First-principles data

1T-HfS2 (P-3m1) by GW (G₀W₀@HSE06) → calculated band gap 2.18 eV [measured: band gap = 2.0 eV (1T layered)]
ZrTi (P-3m1), 4 + 4 superlattice by HSE12 → calculated band gap 0.00 eV
cubic TiSrO3 (No. 221) by DFT-HSE06 → calculated band gap 3.33 eV [measured: band gap = 3.2 eV (bulk)]
Lu3LaS4F4 (No. 44) by DFT-HSE06 → calculated band gap 3.26 eV
GaBP2 (No. 160), (0001) biaxial strain, ε = +1% by r²SCAN50 → calculated band gap 3.43 eV
ZrCdAg2S4 (No. 121), (100) biaxial strain, ε = -1% by DD-r²SCANH → calculated band gap 2.68 eV
antifluorite Na2Se by GW (G₀W₀@LDA) → calculated band gap 3.36 eV
Ac4N2SeO2 (No. 12) by TM → calculated band gap 0.75 eV
SrSe4 (No. 15) by DFT-HSE06 (remark: doubtful: this method may have relaxed the cell to another structure than the given one) → calculated band gap 1.67 eV
SrGe2Te3 (No. 164), in the unit cell of SrSn2Te3 by MS0 → calculated band gap 1.21 eV
SnSe (Fmm2), at 3 GPa by rVV10 → calculated band gap 0.00 eV [measured: SnSe (orthorhombic GeS type, Pnma) at ambient pressure: band gap = 0.9 eV]
K6O2S (No. 162), P = 6 GPa by DFT-HSE06 → calculated band gap 2.85 eV
Bi2SrO6 (No. 162) by SCAN → calculated band gap 1.62 eV [measured: optical gap = 2.0 eV (diffuse reflectance)]
Ga6As5Sb (No. 156) by M06-2X → calculated band gap 3.17 eV
Na6OSe2 (P-3m1), on the lattice of Na6OTe2 by DSH → calculated band gap 2.92 eV
O3-CoNaO2 by DFT-PBEsol (remark: doubtful) → calculated band gap 0.94 eV